Formula & Symmetry & Functional & Theoretical band gap E$_g$ [eV] & observed \\
\hline
monoclinic NaLiMg$_2$Zn$_4$Ga$_2$O$_{10}$ & P2$_1$ & DFT-r2SCAN & 2.64 & - \\
smirnite (Bi$_2$O$_2$(TeO$_3$)) & - & DD-r2SCANH with spin-orbit coupling & 3.63 & band gap = 3.21 eV \\
orthorhombic NaCd$_2$Ta$_2$N$_5$ & Cmc2$_1$ & DFT-HSE06 & 2.86 & - \\
tetragonal ZrSb$_2$ & I4/mcm & DFT-PBEsol & 0.00 & - \\